Calculated properties

formula	space group	case	observed	theory	remark	result
CrHf$_2$Mn$_3$	R$\bar{3}$m	uniaxially strained by -1.5% along [1$\bar{1}$00]	-	PBEsol	-	density of states within about 0.2 eV of the Fermi energy 1.000 states/eV per atom; spin polarization near the Fermi level 33.93 %; largest single-site spin moment (m$_{max}$) 0.890 μ_B; energy relative to the unstrained structure 1.683 meV/atom; stress along the uniaxial loading direction (positive for tension) -2.617 GPa
In$_2$MgPt$_3$	P$\bar{3}$m1	-	-	r²SCAN	-	density of states within about 0.2 eV of the Fermi energy 0.341 states/eV per atom; orientationally averaged unscreened plasma frequency 7.696 eV; ħω_p,ab 7.709 eV; c-axis unscreened plasma energy 7.669 eV; direction-averaged resistivity scaling figure of merit (ρ$_{0λ}$) 8.779 10⁻¹⁶ Ω m²; bulk resistivity × MFP, basal plane 8.733 10⁻¹⁶ Ω m²
Pt$_2$SSe$_5$Ta	P3m1	-	-	r2SCAN+D3(BJ)	-	density of states within about 0.2 eV of the Fermi energy 0.242 states/eV per atom
CoCuPd$_8$	Cmmm	external pressure of 9 GPa	-	PBEsol+SOC	-	density of states within about 0.2 eV of the Fermi energy 1.538 states/eV per atom; largest single-site spin moment (m$_{max}$) 2.058 μ_B; magnitude of the largest atomic orbital magnetic moment 0.147 μ_B
D0a MoNi$_3$	-	-	-	PBEsol	-	density of states within about 0.2 eV of the Fermi energy 0.784 states/eV per atom
Au$_2$LaZn$_2$	I4/mmm	uniaxially strained by +0.5% along [001]	-	WC	-	density of states within about 0.2 eV of the Fermi energy 0.574 states/eV per atom; energy relative to the unstrained structure -0.047 meV/atom; stress along the uniaxial loading direction (positive for tension) 0.175 GPa
Ta2V3Ni	R-3m	-	-	r²SCAN	-	density of states within about 0.2 eV of the Fermi energy 1.075 states/eV per atom; orientationally averaged unscreened plasma frequency 3.584 eV; ħω_p,ab 3.611 eV; c-axis unscreened plasma energy 3.530 eV; direction-averaged resistivity scaling figure of merit (ρ$_{0λ}$) 10.72 10⁻¹⁶ Ω m²; bulk resistivity × MFP, basal plane 10.72 10⁻¹⁶ Ω m²
tin(II) telluride	Pnma	-	-	LDA	-	density of states within about 0.2 eV of the Fermi energy 0.052 states/eV per atom
aluminum	Fm$\bar{3}$m	uniaxially strained by -2.4% along [111]	unstrained Al (Fm-3m): plasma energy = 15 eV, plasma energy = 12.5 eV (Drude fit to optical data), plasma energy = 14.76 eV (Drude parameter), product of resistivity and mean free path = 7.6 10⁻¹⁶ Ω m² (single crystal, by Fuchs' model, residual resistivity against thickness)	r²SCAN	-	density of states within about 0.2 eV of the Fermi energy 0.345 states/eV per atom; average v$_F$ 15.41 10⁵ m/s; orientationally averaged unscreened plasma frequency 12.37 eV; ħω_p,ab 12.54 eV; c-axis unscreened plasma energy 12.02 eV; direction-averaged resistivity scaling figure of merit (ρ$_{0λ}$) 5.418 10⁻¹⁶ Ω m²
N$_4$NbTi$_3$	Pmm2	-	-	AM05	-	density of states within about 0.2 eV of the Fermi energy 0.802 states/eV per atom; largest single-site spin moment (m$_{max}$) 0.033 μ_B
FeHgZr$_2$	P4/mmm	-	-	LDA	-	density of states within about 0.2 eV of the Fermi energy 0.921 states/eV per atom; average v$_F$ 3.160 10⁵ m/s; spin polarization near the Fermi level 13.37 %; largest single-site spin moment (m$_{max}$) 0.559 μ_B
GaHfPt$_2$	P6$_3$/mmc	-	-	HSE06	-	density of states within about 0.2 eV of the Fermi energy 0.291 states/eV per atom; VRH shear modulus G 75.63 GPa; polycrystalline Young's modulus (Hill) 201.4 GPa; elastic tensor component C$_{11}$ 314.4 GPa; elastic tensor component C$_{12}$ 166.2 GPa; elastic tensor component C$_{13}$ 124.3 GPa
Al$_3$PdZr$_2$	R$\bar{3}$m	-	-	r2SCAN-L	-	density of states within about 0.2 eV of the Fermi energy 0.964 states/eV per atom
BaP$_2$Ta$_2$	I4/mmm	-	-	LDA	-	density of states within about 0.2 eV of the Fermi energy 0.403 states/eV per atom
CdPbS$_2$	P4/mmm	-	-	HSE06	-	density of states within about 0.2 eV of the Fermi energy 0.072 states/eV per atom
LaPdSi$_2$Zn	I$\bar{4}$m2	at the lattice parameters of LaPdZnGe$_2$	-	r²SCAN	-	density of states within about 0.2 eV of the Fermi energy 0.246 states/eV per atom
HfS$_6$W$_2$	P$\bar{3}$1m	-	-	rVV10	-	density of states within about 0.2 eV of the Fermi energy 0.508 states/eV per atom
ScTiNi4Al2	P4/mmm	-	-	HSE06	-	density of states within about 0.2 eV of the Fermi energy 0.412 states/eV per atom
Ca2BiSb2	Immm	-	-	AM05+U	-	density of states within about 0.2 eV of the Fermi energy 0.409 states/eV per atom
AlGaMg$_6$	P4/mmm	-	-	LAK	-	density of states within about 0.2 eV of the Fermi energy 0.387 states/eV per atom
As$_2$Ni$_2$Sr	I4/mmm	-	-	HSE06	doubtful: it relaxed to a cell whose proportions differ from the given one's by over 8%	density of states within about 0.2 eV of the Fermi energy 0.359 states/eV per atom
Ag$_2$PdPt$_5$	Immm	uniaxially strained by -1.6% along [001]	-	LDA	-	density of states within about 0.2 eV of the Fermi energy 0.995 states/eV per atom
AlBaCaPt	R3m	-	-	HSE06	-	density of states within about 0.2 eV of the Fermi energy 0.777 states/eV per atom; average v$_F$ 4.243 10⁵ m/s
Mo2N	P63/mmc	-	-	r²SCAN	-	density of states within about 0.2 eV of the Fermi energy 0.765 states/eV per atom